Computed values

Measurements on CV2 (Pbcn) find a volume of 10.99 Å³/atom (diffraction). OFR2 gives CV$_{2}$ [P$\bar{3}$m1, No. 164] a volume per atom of 11 A^3/atom.

r2SCAN predicts that La3Y2Ta2O12 [Cm] has a volume per atom of 15 A^3/atom.

HSE06 predicts that Pt$_{6}$GaGe [I$\bar{4}$2m, No. 121] has a volume per atom of 15 A^3/atom.

HSE06 gives Lu$_{3}$Pd$_{6}$AgAu$_{2}$ [C2/m, No. 12] a volume per atom of 17 A^3/atom.

BLYP gives MgAl$_{4}$ [I4/m, No. 87] a volume per atom of 18 A^3/atom.

PBEsol predicts that Ti$_{2}$In$_{2}$N [R$\bar{3}$m, No. 166] has a volume per atom of 16 A^3/atom.

LDA gives Mg$_{3}$S$_{2}$Se [Immm, No. 71] a volume per atom of 18 A^3/atom.

r2SCAN+rVV10 predicts that Sn$_{2}$As$_{2}$STe$_{4}$ [P$\bar{3}$m1, No. 164] has a volume per atom of 28 A^3/atom.

Measurements on InS (Pnnm) find a volume of 23.29 Å³/atom (diffraction). r2SCAN predicts that InS [I4/mmm, No. 139] has a volume per atom of 29 A^3/atom.

PET-OMat-S (machine-learned potential) gives KRuSe$_{2}$ [R3m, No. 160] a volume per atom of 24 A^3/atom.

SevenNet-l3i5 (machine-learned potential) predicts that InGa$_{3}$N$_{3}$As [Cm, No. 8] has a volume per atom of 15 A^3/atom.

In experiments on VPt (P4/mmm), the volume is 14.08 Å³/atom (diffraction). r2SCAN gives B19 VPt [Pmma] a volume per atom of 14 A^3/atom.

AM05 predicts that LaYMo$_{2}$N$_{6}$ [Pm, No. 6] has a volume per atom of 16 A^3/atom.

r2SCAN gives Cd$_{2}$AgSn [F$\bar{4}$3m, No. 216] a volume per atom of 22 A^3/atom.

PET-OMat-S (machine-learned potential) gives antiperovskite Ni$_{3}$ZnC a volume per atom of 11 A^3/atom.

r2SCAN gives SrSn$_{2}$Sb$_{2}$ [C2/m, No. 12] a volume per atom of 33 A^3/atom.